At the SOGGA level, Na5H4Cl in Immm, orthorhombic shows a volume per atom of 15.9 A^3/atom.

At the r²SCAN level, InSc2CdN in P4/mmm, tetragonal shows a volume per atom of 18.2 A^3/atom.

At the PET-OMat-S (machine-learned potential) level, HfHgCl6 in R-3, rhombohedral shows a volume per atom of 27.1 A^3/atom.

According to r²SCAN+D3(BJ), zinc germanate in Imma, orthorhombic has a volume per atom of 10.4 A^3/atom. As measured, Zn2GeO4 (R-3) has a volume of 13.41 Å³/atom (diffraction).

At the HISS level, NiRhSr in Imma, orthorhombic shows a volume per atom of 17.5 A^3/atom.

At the LDA level, Al2GaPN2 in P3m1, trigonal shows a volume per atom of 13.0 A^3/atom.

At the HSE06 level, WScO4 in Cmmm, orthorhombic shows a volume per atom of 11.5 A^3/atom.

At the PBEsol level, rocksalt lead telluride (+0.75% [110] uniaxial strain) shows a volume per atom of 33.5 A^3/atom. Experimentally, unstrained PbTe (Fm-3m) has a volume of 33.60 Å³/atom (diffraction).

According to HSE06, MgSc2 in Cmcm, orthorhombic has a volume per atom of 24.0 A^3/atom.

According to HSE12, In2AuAg in P4/mmm, tetragonal (10 GPa) has a volume per atom of 18.7 A^3/atom.

According to MACE-MPA-0 (machine-learned potential), AuRuTa in I4mm, tetragonal has a volume per atom of 16.5 A^3/atom.

According to PET-OMAD-S (machine-learned potential), InAl3Sb2As2 in R3m has a volume per atom of 27.3 A^3/atom.

At the HSE06 level, Ni5Fe in P-6m2, hexagonal shows a volume per atom of 11.5 A^3/atom.

At the PBEsol level, VGaFe2 in Fm-3m, cubic shows a volume per atom of 11.2 A^3/atom.

According to PET-MAD-S 1.6 (machine-learned potential), PdRb2F3Cl in Amm2, orthorhombic has a volume per atom of 22.2 A^3/atom.

At the optB86b-vdW level, ordered Cd0.25Zn0.75O in P-4m2, tetragonal (-0.5% [001] uniaxial strain) shows a volume per atom of 13.1 A^3/atom.

At the PBEsol level, MnFe2Al2In in I4/mmm shows a volume per atom of 13.2 A^3/atom.

According to B3PW91, MgFrI3 in P63/mmc, hexagonal has a volume per atom of 44.4 A^3/atom.

According to r²SCAN+rVV10, NiRbSbF6 in P3, trigonal (remark: doubtful: it relaxed to a cell whose proportions differ from the given one's by over 8%) has a volume per atom of 15.8 A^3/atom.

According to PBEsol, D022 vanadium trialuminide (+0.8% [100] uniaxial strain) has a volume per atom of 14.5 A^3/atom.

According to GAM, ordered Cd0.25Hg0.75S0.75Se0.25 in R3m, rhombohedral has a volume per atom of 28.9 A^3/atom.

At the PBEsol level, α-lithium oxide (-1% [001] uniaxial strain) shows a volume per atom of 8.0 A^3/atom. In experiments on unstrained Li2O (Fm-3m), the volume is 8.18 Å³/atom (diffraction).

At the PET-OMat-S (machine-learned potential) level, zinc metagermanate ilmenite ((0001) plane strained biaxially by -1.2%) shows a volume per atom of 10.2 A^3/atom.

According to HSE06, AlW2Ta2 in I4/mmm, tetragonal has a volume per atom of 16.6 A^3/atom.

According to PET-OMat-S+D3(BJ) (machine-learned potential), HfZrO4 in P-421m has a volume per atom of 12.7 A^3/atom.

At the PBEsol level, InNi4Sc in F-43m, cubic shows a volume per atom of 13.1 A^3/atom.

According to LDA, ordered Cd0.5Hg0.5Se0.25Te0.75 in Pmm2, orthorhombic has a volume per atom of 31.6 A^3/atom.

According to LDA, InNiRuSc in F-43m, cubic has a volume per atom of 15.1 A^3/atom.

According to LDA, RbHS in Cmcm (+1% biaxial strain in the (001) plane) has a volume per atom of 23.2 A^3/atom.

According to PBEsol, Al2InPSb2 in Imm2, orthorhombic has a volume per atom of 27.6 A^3/atom.

At the r²SCAN level, orthorhombic platinum silicide shows a volume per atom of 15.1 A^3/atom. When it is measured, the volume is 14.79 Å³/atom (diffraction).

According to BEEF-vdW, InAgAu2Cu in P3m1, trigonal has a volume per atom of 20.1 A^3/atom.